{"compound": "monoclinic ordered HgS0.6Se0.4", "space_group": "C2", "system": "(100) facet, 14.2 Å film", "method": "HISS+SOC", "calculated band gap [eV]": 1.69}
{"compound": "orthorhombic TaNb2Mo3", "space_group": "Amm2", "system": "(010) facet, 9.6 Å film", "method": "MS-B86bl", "calculated band gap [eV]": 0.00}
{"compound": "monoclinic La2Se3", "space_group": "P21/m", "system": "(110) facet, 11.3 Å film", "method": "HISS", "calculated band gap [eV]": 2.26, "measured": "bulk La2Se3 (I-43d): band gap = 2.3 eV"}
{"compound": "orthorhombic LiRuO3", "space_group": "Pnma", "system": "(100) facet, 10.3 Å film", "method": "r2SCAN+D3(BJ)-ATM", "calculated band gap [eV]": 0.00}
{"compound": "La2PdAl2", "space_group": "C2/m", "system": "(001) surface, 9.2 Å film", "method": "r²SCAN", "calculated band gap [eV]": 0.00}
{"compound": "orthorhombic NbRhNi", "space_group": "Amm2", "system": "(100) facet, 17.3 Å film", "method": "LDA", "calculated band gap [eV]": 0.00}
{"compound": "tetragonal CoCu8", "space_group": "I4/mmm", "system": "(001) facet, 3.6 Å film", "method": "HSE12s", "calculated band gap [eV]": 0.00}
{"compound": "orthorhombic SnGePt2O8", "space_group": "Immm", "method": "r2SCAN+rVV10", "remark": "doubtful: so small a gap may close between the k-points", "calculated band gap [eV]": 0.05}
{"compound": "Sr2Ag2In", "system": "slab cut parallel to the (101) plane, about 9 Å thick (on the ordered crystal's own axes), with Na for the outermost Sr", "method": "HISS", "calculated band gap [eV]": 0.00}
{"compound": "orthorhombic K2BC3N3", "space_group": "Fdd2", "system": "(010) facet, 13.3 Å film", "method": "r²SCAN", "calculated band gap [eV]": 2.64}
{"compound": "monoclinic Hf2ZrO", "space_group": "C2", "method": "SG4", "calculated band gap [eV]": 0.00}
{"compound": "tetragonal Hf4Pt4AlInSb2", "space_group": "I-4", "method": "HSE", "calculated band gap [eV]": 1.27}
{"compound": "orthorhombic Li3As", "space_group": "Immm", "method": "DD-RSH-CAM", "calculated band gap [eV]": 1.94}
{"compound": "rhombohedral MnFe2Ni2", "space_group": "R-3m", "system": "(0001) facet, 8.0 Å film", "method": "GGA-PBEsol", "calculated band gap [eV]": 0.00}
{"compound": "RbCo3O6", "system": "(010) film, about 13 Å thick (on the ordered crystal's own axes), with Rh for the outermost Co", "method": "HSE12", "calculated band gap [eV]": 1.29}
{"compound": "KInGe2O6", "space_group": "C2/c", "system": "(001) surface, 8.2 Å film", "method": "r²SCAN", "calculated band gap [eV]": 1.29}
{"compound": "triclinic MgAuInTe3", "space_group": "P1", "method": "GW (G0W0@r2SCAN)", "calculated band gap [eV]": 0.57}
{"compound": "211 MAX phase Ta2AlC", "system": "(10-10) facet, 8.0 Å film", "method": "HSEsol+SOC", "calculated band gap [eV]": 0.00, "measured": "bulk Ta2AlC (211 MAX phase, P63/mmc): band gap = 0 eV (a metal, no gap)"}
{"compound": "orthorhombic SrPd2Sb", "space_group": "Pnma", "system": "(100) facet, 11.6 Å film", "method": "MS-PBEl", "calculated band gap [eV]": 0.00}
{"compound": "orthorhombic AgInSe2", "system": "(100) facet, 7.3 Å film", "method": "HSE", "calculated band gap [eV]": 1.97, "measured": "bulk AgInSe2 (I-42d): band gap = 1.24 eV (single crystal, 80 K, optical absorption edge)"}
{"compound": "half-Heusler ScNiSb", "system": "(110) facet, 6.4 Å film", "method": "HSE", "remark": "doubtful: the run may have ended in a false, metastable or unconverged electronic or spin state", "calculated band gap [eV]": 0.26, "measured": "bulk ScNiSb (F-43m): band gap = 0.38 eV (Arrhenius fit of resistivity)"}
{"compound": "cubic Zr2C", "space_group": "Fd-3m", "system": "(001) surface, 9.3 Å film", "method": "GGA-PBEsol", "calculated band gap [eV]": 0.00}
{"compound": "tetragonal LaAuAgGe2", "space_group": "I-4m2", "system": "(100) facet, 6.5 Å film", "method": "r2SCAN+SOC", "calculated band gap [eV]": 0.00}
{"compound": "rhombohedral Ge4S2SeTe", "space_group": "R3m", "system": "(11-20) facet, 3.9 Å film", "method": "HSE", "calculated band gap [eV]": 1.62}